Computed values

Within DFT-PBEsol, the lanthanum zinc silicide LaZnSi (space group P-6m2) is found to have a cell volume per atom of 22 Å^3/atom.
NaAuF4 (space group C2/m) was studied in DFT-r2SCAN, where its cell length b equals 6.542 Å, its cell length c equals 3.873 Å, its calculated density equals 5.387 g/cc, its average distance from each atom to its closest neighbor equals 1.984 Å and its mean Na–neighbor distance (6 nearest neighbors) equals 2.315 Å. In experiments on NaAuF4 (KBrF4 type, I4/mcm), the density is 5.88 g/cm³ (powder, X-ray density).
the zinc cadmium tin antimonide ZnCdSn2Sb4 (space group I-4) was studied in DFT-HSE06, where its calculated Eg equals 0.3 eV.
Within Stillinger-Weber (force field), CdZn3Te3Se (space group Pmm2) is found to have a polycrystalline transverse sound velocity of 2.074 km/s and a Debye temperature from elastic constants of 227.2 K.
HfCuSi2 (space group P4/nmm) (+1.2% biaxial strain in the (001) plane) was studied in DFT-PBEsol (remark: without LO-TO splitting), where its highest Γ-point phonon frequency equals 355 cm-1.
Within DFT-PBEsol, Y2AsTe (space group R-3m) is found to have a bulk modulus of 74 GPa.
the barium palladium aluminum silicide BaPdAlSi2 (space group I4mm) was studied in DFT-r2SCAN, where its N(E) within ~0.2 eV of EF equals 0.325 states/eV per atom, its directionally averaged bare plasma frequency equals 4.483 eV, its ħω_p,ab equals 4.460 eV, its ωp ∥ c equals 4.528 eV, its (ρλ)_avg over directions equals 18.44 10⁻¹⁶ Ω m² and its ρλ perpendicular to the c-axis equals 18.85 10⁻¹⁶ Ω m².
Within SCAN, CaIrO3-type magnesium metasilicate (-1% axial strain in the [010] direction) is found to have a calculated Eg^dir of 6.030 eV. Measurements on unstrained MgSiO3 (enstatite, Pbca) find a band gap of 8.8 eV (300 K, normal-incidence specular reflectance).
Within DFT-r2SCAN, SnGeSi (space group C2/m) (biaxial ε∥ = -1.6%, (100) plane) is found to have a cell volume per atom of 25 Å^3/atom.
Within DFT-HSE06, the La-Ag-In compound La2AgIn3 (space group P3m1) (at a pressure of 4.5 GPa) is found to have a N(E) within ~0.2 eV of EF of 0.132 states/eV per atom.
Within DFT-HSE06, the iridium indium aluminum boride Ir4In4AlB (space group C2/m) is found to have a N(E) within ~0.4 eV of EF of 0.273 states/eV per atom, a shear modulus (VRH average) of 68.86 GPa, a polycrystalline Young's modulus (Hill) of 181.0 GPa, an ω_max(Γ) of the simulation cell of 674.3 cm-1, a polycrystalline Poisson's ratio ν (Hill average) of 0.314 and a longitudinal acoustic velocity (polycrystalline average) of 4.491 km/s.
Within PET-OMat-S (machine-learned potential), the magnesium cadmium nitride Mg2CdN2 (space group I4/mmm) (constrained to the Mg2ZnN2 lattice) is found to have a lowest Γ-point phonon frequency excluding acoustic modes (imaginary reported as negative) of 94.39 cm-1.
zinc-blende indium monoantimonide (space group F-43m) (biaxial ε∥ = +1%, (001) plane) was studied in WC, where its cell volume per atom equals 35 Å^3/atom. Experimentally, unstrained InSb (F-43m) has a volume of 33.85 Å³/atom (diffraction).
Within mBEEF, K6Au4BrCl (space group I4/mmm) is found to have a ΔHf of -0.9 eV/atom.
the titanium tungsten silicide TiWSi2 (space group Pmn21) was studied in SevenNet-0 (machine-learned potential), where its shear modulus (VRH average) equals 47.14 GPa, its polycrystalline Young's modulus (Hill) equals 130.1 GPa, its polycrystalline Poisson's ratio ν (Hill average) equals 0.380, its longitudinal acoustic velocity (polycrystalline average) equals 5.413 km/s, its polycrystalline transverse sound velocity equals 2.385 km/s and its Debye temperature from elastic constants equals 329.3 K.
the barium gallium oxide Ba3GaO5 (space group I4/mcm) was studied in rev-vdW-DF2, where its N(E) within ~0.4 eV of EF equals 1.069 states/eV per atom.